{"formula": "Cu2ThO4", "sg": "I4_1/a", "xc": "r2SCAN+U", "magnetic moment per atom [μ_B/atom]": 0.0}
{"formula": "AgAuO·H2O", "sg": "P21", "xc": "r2SCAN+rVV10", "density [g/cm³]": 8.08, "energy above the convex hull of competing phases [meV atom⁻¹]": 47, "cohesive energy per atom [eV atom⁻¹]": 3.47, "total density of states (TDOS) at E_F [per eV per atom]": 0.02}
{"formula": "MnV11N6H2", "sg": "Cm", "xc": "r2SCAN", "density [g/cm³]": 6.17, "total density of states (TDOS) at E_F [per eV per atom]": 0.54}
{"formula": "Sr5GeSb2", "sg": "Pnma", "xc": "r2SCAN+rVV10", "ΔH_f [eV atom⁻¹]": -1.1}
{"formula": "luzonite Ga3AlAs4", "sg": "P-43m", "case": "(310) surface", "xc": "r2SCAN", "remark": "perhaps lowered by a distortion", "surface energy [J m-2]": 1.0}
{"formula": "YVO3", "sg": "P6_3mc", "xc": "r2SCAN+U", "remark": "the magnetic order is undecided", "magnetic moment per atom [μ_B/atom]": 0.0}
{"formula": "Bi2NiO5", "sg": "I4/mmm", "xc": "r2SCAN+U+rVV10", "magnetic moment per atom [μ_B/atom]": 0.0}
{"formula": "BaCr2SnS5", "sg": "P-1", "xc": "r2SCAN", "volume [Å^3/atom]": 25}
{"formula": "Be2SiON2", "sg": "Pmc2_1", "xc": "r2SCAN", "volume [Å^3/atom]": 8}
{"formula": "Fe2GeO5", "sg": "P4_2/mbc", "xc": "HSE06", "maximum atomic magnetic moment μ_max [μB]": 3.73, "μ_0M_s [T]": 0.00, "energy of the lowest non-ferromagnetic order relative to the ferromagnetic state [meV per magnetic atom]": -222}
{"formula": "L12 TiPt3", "sg": "Pm-3m", "case": "(211) surface", "xc": "r2SCAN", "electron work function [eV]": 4.9, "measured": "TiPt3 (Pm-3m): work function = 5.02 eV (single crystal, (111) face, ultraviolet photoelectron spectroscopy)"}
{"formula": "Cu3Mg2AlO8", "sg": "P4_332", "xc": "r2SCAN+U", "magnetic moment per atom [μ_B/atom]": 0.0}
{"formula": "Mg2Cd3S5", "sg": "Cmc2_1", "xc": "HSE06", "computed E_g (direct) [eV]": 3.12, "computed E_g (with SOC) [eV]": 3.09}
{"formula": "Ba4Bi2O9", "sg": "P21/c", "case": "(111) surface", "xc": "r2SCAN", "remark": "may be polar", "surface energy [J m-2]": 0.7}
{"formula": "YBi2CuO6", "sg": "P2/m", "case": "treated as non-magnetic", "xc": "r2SCAN+rVV10", "volume [Å^3/atom]": 14}
{"formula": "MnIrB", "sg": "Amm2", "xc": "r2SCAN", "ΔH_f [eV atom⁻¹]": -0.4}